Computed values

Crystal  Space group  Method  Remark  top zone-centre optical mode [1/cm]  experiment
antifluorite magnesium silicide  -  MS2  without LO-TO splitting  284  highest zone-centre phonon 266.9 cm⁻¹ (300 K, infrared-active TO mode)
T′-phase neodymium cuprate  -  HSEsol  without LO-TO splitting  531  highest zone-centre phonon 511 cm⁻¹ (tetragonal T' structure, single crystal, infrared reflectivity)
spinel cadmium chromite  -  r2SCANh  without LO-TO splitting  708  highest zone-centre phonon 647 cm⁻¹ (cubic spinel, single crystal, 290 K, Raman scattering)
rock-salt rubidium iodide  -  PET-MAD, harmonic, on a structure that the potential relaxed and DFT didn't  without LO-TO splitting  76  RbI (Fm-3m): highest zone-centre phonon 76 cm⁻¹ (film, far-infrared transmission)
pyrochlore neodymium zirconate  -  vdW-DF3-opt2  without LO-TO splitting  741  -
Ta4AlC3 MAX phase  -  revTPSS  without LO-TO splitting  727  highest zone-centre phonon 685 cm⁻¹ (α, highest Raman-active mode, E1g, Raman spectroscopy)
Ba2 Cu1 O6 Te1  C2/m, #12  AM05  without LO-TO splitting  652  -
monoclinic perovskite bismuth manganite  C2/c, #15  AM05  without LO-TO splitting  522  highest zone-centre phonon 635 cm⁻¹ (monoclinic distorted perovskite, single crystal, 300 K, Raman)
antimonselite (antimony selenide)  -  PET-OMAD, harmonic, on a structure that the potential relaxed and DFT didn't  without LO-TO splitting  211  highest zone-centre phonon 213.3 cm⁻¹ (orthorhombic Pbnm, single crystal, Raman spectroscopy)
CsCl-type thallium bromide  Pm-3m, #221  LAK  without LO-TO splitting  33  zone-centre TO phonon 43 cm⁻¹ (infrared reflectivity oscillator fit)
zirconium trisulfide (ZrS3)  P21/m, #11  rVV10  without LO-TO splitting  498  highest zone-centre phonon 529 cm⁻¹ (298 K, Ag mode, Raman)
aluminum arsenide (AlAs)  -  revPBE  without LO-TO splitting  341  highest zone-centre phonon 363 cm⁻¹ (zinc blende, Raman)
wurtzite CdS  P63mc  MS2  without LO-TO splitting  296  CdS (F-43m): highest zone-centre phonon 246 cm⁻¹ (film, 4.1 nm, 100 K, in situ resonant Raman)
Nb2CAs MAX phase  -  HSE06+D3  without LO-TO splitting  665  -
rock-salt rubidium bromide  Fm-3m, #225  r2SCAN+D3  without LO-TO splitting  94  RbBr (Fm-3m): highest zone-centre phonon 88 cm⁻¹ (film, far-infrared transmission)
BaMnO3  P63mc  BLYP  without LO-TO splitting  632  highest zone-centre phonon 660 cm⁻¹ (single crystal, 295 K, Raman)
K2SO4  Pnma  HSEsol  without LO-TO splitting  1209  highest zone-centre phonon 1146 cm⁻¹ (powder, Raman)
α-tin  -  vdW-DF-cx  without LO-TO splitting  180  Sn (alpha (diamond cubic), Fd-3m): highest zone-centre phonon 196.7 cm⁻¹ (film, 300 K, Raman mapping)
LaVO4  P21/c  rVV10  without LO-TO splitting  858  highest zone-centre phonon 882 cm⁻¹ (single crystal, polarized Raman)
BaFe12O19  P63/mmc  r2SCAN+D4  without LO-TO splitting  692  BaFe12O19 (M-type hexaferrite (magnetoplumbite), P63/mmc): highest zone-centre phonon 720 cm⁻¹ (film, Raman scattering)
titanium aluminum carbide 312 MAX phase  -  PBE+D3  without LO-TO splitting  677  highest zone-centre phonon 663 cm⁻¹ (by Raman scattering)
rock-salt ytterbium monosulfide  Fm-3m, #225  PBE0  without LO-TO splitting  185  zone-centre TO phonon 199 cm⁻¹ (IR)
tetragonal sodium thiophosphate  -  rVV10  without LO-TO splitting  524  highest zone-centre phonon 570 cm⁻¹ (powder, 100 K, Raman)
cubic silicon pyrophosphate  Pa-3, #205  r²SCAN  without LO-TO splitting  1362  highest zone-centre phonon 1234 cm⁻¹ (cubic, polycrystal, Ag mode, Raman spectroscopy)